DFT results

spinel CoCr2O4 [Fd-3m] by revTPSS -> theoretical band gap 1.1 eV [lab value: band gap 2.5 eV (single crystal, 10 K, optical conductivity onset from reflectivity)]
AlF3 [Pm-3m] by GW (G₀W₀@PBE) -> theoretical band gap 12.5 eV [lab value: AlF3 (R-3c): band gap 11.0 eV (approximate value)]
MoVS2Te2 [P3m1], +1.5% strain applied along the [1-100] axis by rVV10 -> magnetization M 0.1 Bohr magnetons per atom
In3AlN2As2 [C2] by DFT-PBEsol -> D(E) averaged from about 0.2 eV below to about 0.2 eV above E_F 0.045 states/eV per atom